Calculated properties

With r²SCAN, we obtain for argutite (germanium oxide) (under uniaxial strain of -0.5% in the [100] direction) a strain-induced change in total energy of 0.220 meV/atom and a σ (uniaxial, tension positive) of -1.125 GPa.

Calculations on tetragonal BFN (space group P4/mmm) (P4/mmm before relaxation) with r²SCAN yield a lattice constant a of 4.032 Å, a c-axis length of 8.266 Å, a D_calc of 6.417 g/cm^3, a mean nearest-neighbor separation of 2.149 Å and a shortest interatomic distance involving Fe of 2.016 Å.

With HSE06, we obtain for rhombohedral SnReF6 (space group R-3) (at the lattice parameters of PbReF6) a calculated electronic band gap of 3.60 eV.

In experiments on C14H12O8S4 (P-1), a = 6.867, b = 7.878, c = 8.434 Å (single crystal, 100 K, single-crystal X-ray diffraction, on the paper's own axes). With HSE06+D3, we obtain for triclinic C14H12O8S4 (space group P-1) (biaxially strained by -2% in the (001) plane) a lattice constant a of 6.705 Å, a lattice constant b of 7.809 Å, a c-axis length of 8.578 Å, a D_calc of 1.703 g/cm^3, a mean nearest-neighbor separation of 1.247 Å and a minimum distance from C to its nearest neighbors of 1.086 Å.

With PET-OMat-S (machine-learned potential), we obtain for monoclinic Nb2MoAl12 (space group Cm) a formation energy per atom of -0.20 eV per atom.

With EAM (force field), we obtain for CoAgCu3 (space group R3m) (-2% biaxial strain in the (0001) plane) an average volume per atom of 12.7 Å3/atom.

Calculations on trigonal Mg2Al2Se5 (space group P-3m1) (at a pressure of 1 GPa) with SCAN+rVV10 yield an average electron effective mass of 0.20 m_e.

With r²SCAN, we obtain for tetragonal Li2MnGeSe4 (space group I-42m) (120° spin-spiral state) a maximum local spin moment of 4.315 Bohr magnetons and an energy relative to the solution from a ferromagnetic initial guess of -5.819 meV per Mn atom.

With MACE-MPA-0 (machine-learned potential), we obtain for V4C3 (space group R-3m) a Voigt–Reuss–Hill shear modulus of 135.5 GPa, an aggregate Young's modulus Y (VRH) of 353.4 GPa, an elastic constant C11 of 495.2 GPa, an elastic constant C12 of 171.5 GPa, an elastic constant C13 of 218.9 GPa and an elastic constant C33 of 508.4 GPa.

With r²SCAN, we obtain for orthorhombic La2Cu2O5 (space group Pbam) a mean density of states in a window of roughly ±0.4 eV centred on EF of 0.238 states/eV per atom.

Calculations on antiperovskite Ti3AlN with r²SCAN yield a formation energy per atom of -1.05 eV per atom.

With HISS, we obtain for trigonal BaSrIrZn6 (space group P3m1) a calculated electronic band gap of 0.00 eV.

With r²SCAN, we obtain for orthorhombic ordered Zn3Ga0.5Al0.5 (space group Amm2) (remark: doubtful: it includes the strain energy of another functional's geometry) a configurational energy (P4/mmm ordering taken as zero) of -0.692 meV/atom.

With HSE06, we obtain for Zn2Ta3O8 (space group C2/m) (remark: doubtful: it includes the strain energy of another functional's geometry) a formation energy per atom of -2.22 eV per atom.

Calculations on rhombohedral KCd2Ge2As3 (space group R-3m) with HSE06 yield a calculated electronic band gap of 0.00 eV.

With vdW-DF2, we obtain for SrCuCrS3 (space group P21/m) (spins parallel) a magnetization M of 0.50 μB per atom.

With PET-OMAD-S (machine-learned potential), we obtain for tetragonal AgCuHgGeTe4 (space group I-4) (under uniaxial strain of -0.8% in the [110] direction) an average volume per atom of 29.7 Å3/atom.

Calculations on trigonal BaYCu2Ga2 (space group P-3m1) with vdW-DF-cx yield a mean density of states in a window of roughly ±0.2 eV centred on EF of 0.719 states/eV per atom.

Calculations on cubic RuPtP (space group F-43m) (biaxially strained by +1% in the (110) plane) with PET-OMAD-S (machine-learned potential) yield a strain-induced change in total energy of 2.722 meV/atom and an average in-plane stress (tensile positive) of 2.983 GPa.

With BLYP, we obtain for orthorhombic SrIrIn (space group Pnma) a formation energy per atom of -0.53 eV per atom.

Calculations on orthorhombic Ge2Si11C (space group Imm2) with r²SCAN yield a formation energy per atom of 0.14 eV per atom.

In the lab, CdS (wurtzite, zincblende) shows a hole mass of 0.8 m_e (300 K). Calculations on cubic cadmium(II) sulfide (space group F-43m) with mBJ yield a hole eff. mass (directional harmonic avg.) of 0.548 m_e.

Calculations on ZrIr7 (space group Fm-3m) with r²SCAN yield a Poisson's ratio from the Hill-averaged bulk and shear moduli of 0.255, a speed of sound (longitudinal, polycrystalline) of 5.425 km s⁻¹, a shear sound speed (polycrystalline) of 3.111 km s⁻¹ and a θD from elastic constants of 418.4 K.

Calculations on orthorhombic Mg2BeS2Te (space group Cmc2_1) with PBEsol yield an average electron effective mass of 0.23 m_e.

Calculations on GaSe3 (space group Cmcm) with rev-vdW-DF2 yield a formation energy per atom of -0.09 eV per atom.

With SOGGA, we obtain for t-lanthanum orthovanadate (under uniaxial strain of +1% in the [100] direction) an average electron effective mass of 1.19 m_e.

Calculations on monoclinic calcium metavanadate (space group C2/m) (biaxially strained by -1.2% in the (001) plane) with PBEsol yield an average volume per atom of 14.3 Å3/atom.

Calculations on monoclinic Mg8Pt4Pd2ZnAu (space group P2/m) with PET-MAD-S 1.6 (machine-learned potential) yield a formation energy per atom of -0.74 eV per atom.

In experiments on Mg0.25Zn0.75O (alloy, P63mc), the band gap is 3.83 eV (film, optical absorption). With PBEsol, we obtain for monoclinic ordered Mg0.25Zn0.75O (space group Pm) (uniaxial strain ∥ [001]: +1.5%, transverse dimensions constant) a calculated minimum direct band gap of 1.179 eV.

Calculations on cubic Pd2CuSn (space group Fm-3m) (at a pressure of 4 GPa) with PBEsol yield a mean density of states in a window of roughly ±0.2 eV centred on EF of 0.374 states/eV per atom, a mean magnitude of the group velocity on the Fermi surface of 9.311 10⁵ m/s and an enthalpy relative to the P4/mmm phase of -20.48 meV/atom.

Calculations on tetragonal Hf2Fe2Ir2TlGa (space group P-4m2) with PET-OMat-S (machine-learned potential) yield a compression modulus of 173 GPa.

With PBEsol, we obtain for SrCu2SiS4 (space group P-42c) (at 3 GPa) a hole eff. mass (directional harmonic avg.) of 1.261 m_e.